We ran CHGNet 0.3.0 (machine-learned potential) on LiRhSi2O6 (R3) (remark: without LO-TO splitting) and found that its highest Γ-point phonon frequency is 763 cm⁻¹.
We ran r2SCAN on copper(II) oxide (R3m) (+1.6% biaxial strain parallel to (0001)) and found that its atomic volume is 11.3 Å3/atom. In the lab, unstrained CuO (C2/c) shows a volume of 10.13 Å³/atom (diffraction).